Simulation summary

| crystal | space group | case | theory | calculated lowest direct bandgap [eV] | lab value |
|---|---|---|---|---|---|
| tetradymite-type Bi$_{2}$Se$_{2}$Te | - | atomically thin sheet, 2 layers | PBE+D3(BJ) | 0.725 | bulk Bi2Se2Te (alloy, R-3m): band gap = 0.25 eV (ARPES at 10-80 K) |
| WSSe | Cm | atomically thin sheet, 2 layers | PBE+D3(BJ) | 1.649 | WSSe (alloy, P63/mmc): optical gap = 1.77 eV (1 layer, micro-photoluminescence peak) |
| GeSb2S2Te2 | R3m | sheet, 1 layer | rev-vdW-DF2 | 0.937 | - |
| ilmenite LiNbO$_{3}$ (10$\bar{1}$1) | - | 4.3 Å film | DFT-PBE | 3.361 | bulk LiNbO3 (R3c): smallest direct gap = 4.3 eV (single crystal, 298 K, direct transition) |